DFT results

Crystal; Symmetry; System; Functional; Remark; Result; lab value
ZrSi3O8; Fmm2; +3% biaxial strain in the (100) plane; HSE06@PBE; -; calculated VBM–CBM gap 6.15 eV; -
2H-silicon; -; +0.8% strain applied along the [0001] axis; PET-OMAD-S (machine-learned potential); -; average volume per atom 20.1 Å³ per atom; unstrained Si (Fd-3m): volume = 20.02 Å³/atom (300 K, diffraction)
tetragonal InScN2; P4/mmm; -; DFT-r2SCAN; -; bulk modulus B 198 GPa; -
rhombohedral Mg2AsI; R3m; -; vdW-DF; -; Debye characteristic temperature from elastic data 163.6 K; -
spinel GeFe2O4; -; -1.2% biaxial strain parallel to (110); MACE-MPA-0 (machine-learned potential); -; "energy relative to the unstrained structure 2.121 meV per atom; average in-plane stress (tensile positive) -2.510 GPa"; -
L12 ScGa3; Pm-3m; -; DFT-PBE; -; average volume per atom 17.5 Å³ per atom; volume = 17.17 Å³/atom (diffraction)
SrFeCO2; P4/mmm; -; DFT-PBEsol; -; "near-Fermi-level density of states (DOS, window half-width ≈ 0.2 eV) 0.349 states/eV per atom; spin polarization around the Fermi energy -3.95 %; largest local magnetic moment (spin contribution) 2.069 μB"; -
GeS; -; sheet, +1% biaxial strain in its plane; BLYP; without LO-TO splitting; highest-frequency Γ mode without LO–TO splitting 324 cm⁻¹; -
TiPt3Si4; Pm; -; PET-MAD-S 1.6 (machine-learned potential); -; average volume per atom 15.2 Å³ per atom; -
cubic iron(II,III) oxide; -; -; DFT-PBE; not the ground state; total magnetic moment per atom 1.96 Bohr magnetons per atom; saturation moment per atom = 0.57 μB (inverse spinel, 0 K, rounded value)
rhombohedral InBN2; R-3m; -; HSE06@PBE; -; calculated VBM–CBM gap 1.27 eV; -
cubic aluminum fluoride; -; -3% (001) biaxial strain, out-of-plane dimension fixed; vdW-DF-cx; -; "energy relative to the unstrained structure 25.29 meV per atom; average in-plane stress (tensile positive) -12.06 GPa"; -